First-principles data

monoclinic GeSiC$_3$ (Cm), neutral C vacancy (site 3 of 6), 30-atom simulation cell, with respect to the elemental phases; OFR2 (remark: doubtful: it includes the strain energy of another functional's geometry); formation enthalpy -1.49 eV
monoclinic ScBiSb$_2$S$_3$Te$_3$ (Pm); DFT-r2SCAN; calculated electronic band gap 0.60 eV
trigonal CsK$_2$Br$_3$ (P-3m1); DFT-r2SCAN; calculated largest spacing between adjacent energy levels near the Fermi level 4.913 eV; calculated HOMO-LUMO energy gap ΔE$_{HL}$ 4.913 eV
tetragonal CaTaGe (P4/nmm), neutral Ta vacancy, 24-atom supercell; DFT-r2SCAN; D(E) averaged from about 0.4 eV below to about 0.4 eV above E$_F$ 0.646 states/eV per atom
tetragonal RuNi$_4$Al$_5$(110) slab (P4/mmm), film thickness 6.2 Å; DFT-PBEsol; D(E) averaged from about 0.2 eV below to about 0.2 eV above E$_F$ 0.530 states/eV per atom
triclinic ScSeS (P-1); r2SCAN-L (remark: doubtful); effective mass of electrons 0.64 m₀
trigonal Zr$_2$S$_3$ (P-31c), neutral interstitial Zr, 40-atom supercell; GFN1-xTB (tight binding); D(E) averaged from about 0.4 eV below to about 0.4 eV above E$_F$ 2.239 states/eV per atom
tetragonal BaLa$_2$ZnS$_5$ (I4/mcm), Y incorporated on the La sublattice, site fraction 1/8; DFT-r2SCAN; calculated largest spacing between adjacent energy levels near the Fermi level 1.822 eV; calculated HOMO-LUMO energy gap ΔE$_{HL}$ 1.822 eV
triclinic ZnIn$_2$SSe$_3$ (P1), Br incorporated on the Se sublattice (site 2 of 3), site fraction 1/15; DFT-HSE06 (remark: doubtful: it includes the strain energy of another functional's geometry); substitutional energy 1.19 eV
monoclinic Ge$_2$Si$_5$C (Cm), Sn incorporated on the Si sublattice (site 4 of 5), site fraction 1/30; DFT (LDA) (remark: doubtful: it includes the strain energy of another functional's geometry); substitutional energy 0.26 eV
tetragonal LiCdPSe$_4$ (I-4); MACE-MPA-0 (machine-learned potential); incompressibility 19 GPa
Ba2O (P4/nmm), (100) surface, 10.1 Å film; MS-PBEl (remark: doubtful); D(E) averaged from about 0.2 eV below to about 0.2 eV above E$_F$ 0.796 states/eV per atom
layered hexagonal MgMoN$_2$, Hf incorporated on the Mo sublattice, doped with 12.5% hafnium; DFT-r2SCAN; length of lattice vector a 2.942 Å; lattice constant c 10.50 Å; ⟨d⟩ from the doped site to its 6 NNs 2.170 Å; change in average atomic volume 1.982 %
tetragonal Ca$_2$Pt$_7$GaSi$_3$ (I-4m2), As incorporated on the Si sublattice (5-fold site), site fraction 1/6; DFT-PBEsol; substitutional energy 0.95 eV
K2CdCl4 (C2/m), (100) surface, 11.5 Å film; DFT (LDA); electron affinity 2.94 eV
B3Si (Imma); HISS; calculated largest spacing between adjacent energy levels near the Fermi level 2.511 eV; calculated HOMO-LUMO energy gap ΔE$_{HL}$ 2.511 eV; vs experiment: band gap 2.0 eV (diffuse reflectance)
Cs$_2$CaCdI$_6$, slab model of the (10-10) surface, ~7 Å thick, outermost I replaced by Cl; WC; calculated electronic band gap 2.88 eV
orthorhombic Bi$_3$InTe$_6$(010) slab (Cmc2$_1$), film thickness 7.6 Å; DFT-PBEsol; ionisation energy 5.06 eV
monoclinic ordered Hf$_{0.8}$Zr$_{0.2}$S$_{0.8}$Se$_{1.2}$ (Cm); optB88-vdW (remark: doubtful: it includes the strain energy of another functional's geometry); ΔH$_f$ -1.60 eV/atom
orthorhombic BeCdSe$_2$(100) slab (Pna2$_1$), film thickness 13.5 Å; DFT-HSE06; ionisation energy 6.38 eV
trigonal TlCdAsBr$_6$ (P312), neutral O at an interstitial site, 27-atom simulation cell, with respect to the elemental phases; DFT-PBEsol; formation enthalpy 0.09 eV
hexagonal CaNi$_4$B (P6/mmm), Ga incorporated on the B sublattice, site fraction 1/6; DFT-r2SCAN; length of lattice vector a 5.013 Å; lattice constant c 6.908 Å; ⟨d⟩ from the doped site to its 6 NNs 2.265 Å; change in average atomic volume 2.705 %
rhombohedral ordered In$_{0.25}$Al$_{0.75}$P$_{0.5}$Sb$_{0.5}$ (R3m); vdW-DF2; directional harmonic mean hole mass ⟨1/m$_h$*⟩⁻¹ 0.207 m₀
TaMoFe4 (P-3m1), (10-10) surface, 8.1 Å film; EAM (force field); γ$_{surf}$ 2.38 J m⁻²